wurtzite AlN (P63mc) / HSE06 / calculated direct gap Eg^dir 5.60 eV [experiment: band gap = 6.19 eV (7 K)]
tetragonal Ba3SiO5 (tribarium silicate) (I4/mcm, No. 140) / HSE06 / calculated direct gap Eg^dir 5.04 eV / bandgap calculated with spin–orbit coupling (SOC) 4.98 eV
ZnInAl4As5Te (Pmc21) / HSE06 / calculated direct gap Eg^dir 2.20 eV
tetragonal Ba4CuScHf2O9Se (P4/nmm, No. 129) / HSE06 / calculated direct gap Eg^dir 2.86 eV / bandgap calculated with spin–orbit coupling (SOC) 2.77 eV
GdLu2H3O3 (Imm2) / HSE06 / calculated direct gap Eg^dir 4.91 eV / bandgap calculated with spin–orbit coupling (SOC) 4.79 eV
trigonal K2Hf(PO4)2 (P-3, No. 147) / HSE06 / calculated direct gap Eg^dir 6.93 eV
wurtz-stannite Cu2MgSiSe4 / HSE06 / calculated direct gap Eg^dir 2.15 eV / bandgap calculated with spin–orbit coupling (SOC) 2.11 eV
MnSn4O4(PO4)5 (P1) / HSE06 / calculated direct gap Eg^dir 1.71 eV / bandgap calculated with spin–orbit coupling (SOC) 1.69 eV
orthorhombic Be(HCO3)2 (beryllium hydrogen carbonate) (C222_1, No. 20) / HSE06 / calculated direct gap Eg^dir 7.93 eV
triclinic Y2Bi12PtRuO24 (P1, No. 1) / HSE06 / calculated direct gap Eg^dir 1.67 eV / bandgap calculated with spin–orbit coupling (SOC) 1.52 eV
Cs5Cd4As2Te2I3 (P4/mmm) / r²SCAN / calculated direct gap Eg^dir 1.63 eV / bandgap calculated with spin–orbit coupling (SOC) 1.47 eV
Rb2Zn2ThSeS4 (C2/m) / HSE06 / calculated direct gap Eg^dir 2.01 eV / bandgap calculated with spin–orbit coupling (SOC) 2.00 eV
Li2Ag2Zn2GeSiO8 (P1) / HSE06 / calculated direct gap Eg^dir 3.34 eV / bandgap calculated with spin–orbit coupling (SOC) 2.76 eV / calculated density 5.08 g cm⁻³ / ΔE vs. competing phases 20 meV per atom
BaGeB2O6 (I4/m) / HSE06 / calculated direct gap Eg^dir 6.12 eV
trigonal Sr2SF2 (P-3m1, No. 164) / HSE06 / calculated direct gap Eg^dir 4.60 eV
trigonal MgPtTeO6 (P-31c, No. 163) / HSE06 / calculated direct gap Eg^dir 4.05 eV
tetragonal barium cyanamide / HSE06 / calculated direct gap Eg^dir 4.02 eV / bandgap calculated with spin–orbit coupling (SOC) 3.83 eV
orthorhombic NaScSiO4 (Pnma, No. 62) / HSE06 / calculated direct gap Eg^dir 6.45 eV / calculated density 3.25 g cm⁻³ / ΔE vs. competing phases -8 meV per atom
monoclinic ZrWTeO8 (P2, No. 3) / HSE06 / calculated direct gap Eg^dir 3.81 eV / bandgap calculated with spin–orbit coupling (SOC) 3.56 eV
tetragonal Cu2CdO4 (I4_1/a, No. 88) / HSE06 / calculated direct gap Eg^dir 1.76 eV
orthorhombic CdPdSn2O7 (Cmcm, No. 63) / HSE06 / calculated direct gap Eg^dir 2.89 eV / bandgap calculated with spin–orbit coupling (SOC) 2.63 eV
LaCu3S3 (R-3) / HSE06+D3 / calculated direct gap Eg^dir 2.52 eV / bandgap calculated with spin–orbit coupling (SOC) 2.10 eV / calculated density 5.59 g cm⁻³ / ΔE vs. competing phases 33 meV per atom
orthorhombic BaB5C2N2H3 (Cmc2_1, No. 36) / HSE06 / calculated direct gap Eg^dir 2.31 eV / bandgap calculated with spin–orbit coupling (SOC) 2.26 eV / calculated density 3.12 g cm⁻³ / ΔE vs. competing phases 54 meV per atom
Ba2AlNbO6 (P63mc) / HSE06 / calculated direct gap Eg^dir 4.29 eV / bandgap calculated with spin–orbit coupling (SOC) 4.29 eV
rhombohedral Ca3Ta4O12F2 (R-3m, No. 166) / HSE06 / calculated direct gap Eg^dir 5.40 eV / calculated density 6.30 g cm⁻³ / ΔE vs. competing phases 19 meV per atom
LaVO4 (I41/a) / HSE06 / calculated direct gap Eg^dir 4.80 eV
CdGeO3 ilmenite (R-3) / HSE06 / calculated direct gap Eg^dir 3.52 eV
monoclinic KMoN2 (C2/c, No. 15) / HSE06 / calculated direct gap Eg^dir 0.82 eV
orthorhombic NdTiO2N (P2_12_12_1, No. 19) / HSE06+D3 (remark: 4f levels left out) / calculated direct gap Eg^dir 2.84 eV / bandgap calculated with spin–orbit coupling (SOC) 2.82 eV
triclinic Sm2SiO4(SeO4) (P-1, No. 2) / HSE06 (remark: 4f levels left out) / calculated direct gap Eg^dir 4.71 eV / bandgap calculated with spin–orbit coupling (SOC) 4.63 eV
chalcopyrite CuBSe2 (I-42d) / HSE06 / calculated direct gap Eg^dir 2.39 eV / bandgap calculated with spin–orbit coupling (SOC) 2.35 eV
monoclinic AgInV2O7 (C2, No. 5) / HSE06 / calculated direct gap Eg^dir 3.61 eV / calculated density 4.67 g cm⁻³ / ΔE vs. competing phases -9 meV per atom